Calculated properties

crystal & space group & case & theory & remark & result & expt. \\
\hline
Ge$_{3}$Sn$_{3}$Si$_{2}$ & Cm & +0.5% biaxial strain in the (001) plane & HSE06 & - & a-axis length 8.436 angstrom; b 8.445 angstrom; c 7.256 angstrom; ρ 4.968 g/cm^3; mean nearest-neighbour distance 2.483 angstrom; minimum distance from Si to its nearest neighbors 2.381 angstrom & - \\
B2 GaCo & Pm$\bar{3}$m & at 20 GPa & PBEsol & - & electronic DOS in a window of about ±0.2 eV centered on the Fermi energy 0.618 states/eV per atom; Fermi velocity averaged over the Fermi surface 2.866 10⁵ m/s & - \\
Y$_{4}$SeTe$_{5}$ & C2/m & - & PBEsol & - & bulk modulus B$_{0}$ 33 GPa & - \\
NaC$_{9}$H$_{7}$O$_{7}$ & P$\bar{1}$ & -1.5% uniaxial strain along [001] & r2SCAN & doubtful: two programs disagree under PBEsol & b 7.094 angstrom; first-shell O bond distance (max.) 1.476 angstrom & NaC9H7O7 (P-1): a = 7.053, b = 7.124, c = 10.566 Å (single crystal, 296 K, single-crystal X-ray diffraction, on the paper's own axes) \\